First-principles data

Calculations on orthorhombic Ni2LiAg3H4 (Amm2) with PET-OMat-S (machine-learned potential) (remark: without LO-TO splitting) yield a highest phonon wavenumber at q = 0 (without LO–TO splitting) of 1592 cm⁻¹. Calculations on tetragonal BaTaAsO2 (P4/mmm) with PBEsol yield a C33 of 250.6 GPa, a C44 of 46.88 GPa, a Voigt-Reuss-Hill Poisson ratio ν_VRH of 0.266, a longitudinal acoustic velocity (polycrystalline average) of 5.381 km s⁻¹, a polycrystalline transverse sound velocity of 3.037 km s⁻¹ and a Debye temperature from elastic wave velocities of 386.2 K. With PBEsol, we obtain for rock-salt vanadium carbide ((001)-plane biaxial strain: +1.6%) a volume per atom of 9 Å³/atom. As measured, unstrained VC (Fm-3m) has a volume of 9.14 Å³/atom (diffraction). With LDA, we obtain for orthorhombic PdNi (Pmmn) (magnetic ordering: ferromagnetic) a computed band gap of 0.0 eV. With LAK, we obtain for triclinic HfGeSi2N4O2 (P1) an electron effective mass of 0.48 m_e. Calculations on monoclinic GaAl2AsSb2 (Pm) (+0.75% shear deformation between [010] and [100]) with GW (G0W0 from PBEsol) yield a computed Eg^dir of 1.014 eV. With PBE, we obtain for hexagonal WS2 (tungsten disulfide) (P6_3/mmc) ((0001)-plane biaxial strain: -2.4%) a computed Eg^dir of 2.207 eV. When unstrained WS2 (P63/mmc) is measured, the smallest direct gap is 1.98 eV (300 K, A exciton transition energy, exciton binding not added). Calculations on hexagonal ScVAlC (P-6m2) (uniaxially strained by -3% along [11-20]) with PET-OMat-S (machine-learned potential) yield a volume per atom of 14 Å³/atom. With PBE, we obtain for trigonal SiC (silicon carbide) (P3m1) an electron effective mass of 0.36 m_e. Experimentally, SiC (phase not stated) has an electron mass of 0.6 m_e (mean value). Calculations on orthorhombic NbRh (Pmma) with PBEsol yield a volume per atom of 15 Å³/atom. When NbRh (Pmma) is measured, the volume is 15.25 Å³/atom (diffraction). With CHGNet 0.3.0 (machine-learned potential), we obtain for orthorhombic FeSn2 (iron distannide) (Fmmm) (uniaxially strained by +2% along [001]) an E_strain of 1.403 meV per atom and a uniaxial stress (tension positive) of 1.097 GPa. Calculations on MgCuO2 (Pm) with PBE yield a volume per atom of 12 Å³/atom.